With GW (G₀W₀@r2SCAN), we obtain for v(Te)⁰ (site 8 of 8) in BiSb5SeTe8 (P1) (calculated in a cell of 30 atoms) a calculated widest gap near the Fermi level of 0.337 eV and a calculated gap between filled and empty levels of 0.337 eV.
With DFT-r2SCAN, we obtain for Ti(i)⁰ in GeHf2O8Ti (P2) (calculated in a cell of 36 atoms) a calculated widest gap near the Fermi level of 1.819 eV and a calculated gap between filled and empty levels of 0.344 eV.
With DFT-PBEsol, we obtain for AsGa4P3 (R3m) a calculated widest gap near the Fermi level of 1.206 eV and a calculated gap between filled and empty levels of 1.206 eV. In the lab, GaP0.75As0.25 (alloy, F-43m) shows a band gap of 2.12 eV (300 K, indirect, single-crystal epitaxial film, optical measurement).
Calculations on SeTeZn2 (Cm) with evGW0@r2SCAN yield a calculated widest gap near the Fermi level of 2.140 eV and a calculated gap between filled and empty levels of 2.140 eV. As measured, ZnSe0.5Te0.5 (alloy, F-43m) has a band gap of 2.3 eV.
With evGW0@r2SCAN, we obtain for Sr(Ba) in BaLaMgO6Ru (I-4) (on 1 of 4 sublattice sites) (remark: not the ground state) a calculated widest gap near the Fermi level of 2.374 eV and a calculated gap between filled and empty levels of 2.374 eV.
With WC, we obtain for pyrochlore Ca2O7Ta2 a calculated widest gap near the Fermi level of 2.258 eV and a calculated gap between filled and empty levels of 2.258 eV.
Calculations on Fr2RbSb (P63/mmc) with r2SCANh yield a calculated widest gap near the Fermi level of 0.460 eV and a calculated gap between filled and empty levels of 0.460 eV.
With DFT-r2SCAN, we obtain for B-type Sc2O3 (C2/m) a calculated widest gap near the Fermi level of 4.029 eV and a calculated gap between filled and empty levels of 4.029 eV. Measurements on Sc2O3 (Ia-3) find a band gap of 5.7 eV.
With DFT-HSE06, we obtain for Te(S)⁰ (site 1 of 3) in Cd6MgS3Te4 (R3m) (calculated in a cell of 42 atoms) a calculated widest gap near the Fermi level of 1.023 eV and a calculated gap between filled and empty levels of 1.023 eV.
Calculations on Ge(Sb) in trigonal Cl9Cs3Sb2 (P-3m1) (on 1 of 4 sublattice sites) with DFT-HSE06 (remark: doubtful: the moment doesn't fit the electron count, so bands are partly filled on this k-mesh) yield a calculated widest gap near the Fermi level of 1.931 eV, a calculated gap between filled and empty levels of 0.000 eV, a net spin moment of the cell of 0.500 μB and a largest spin moment on one atom of 0.154 μB. In experiments on undoped Cl9Cs3Sb2 (P-3m1), the optical gap is 2.86 eV (295 K, UV-vis absorption).
With DFT (LDA), we obtain for Hf(Sc) (site 1 of 2) in GaInN3Sc (Cm) (on 1 of 6 sublattice sites) a calculated widest gap near the Fermi level of 1.370 eV and a calculated gap between filled and empty levels of 0.000 eV.
Calculations on Sb(Mg) in CuLaMgP2 (P3m1) (on 1 of 6 sublattice sites) with DFT-r2SCAN yield a calculated widest gap near the Fermi level of 0.219 eV and a calculated gap between filled and empty levels of 0.000 eV.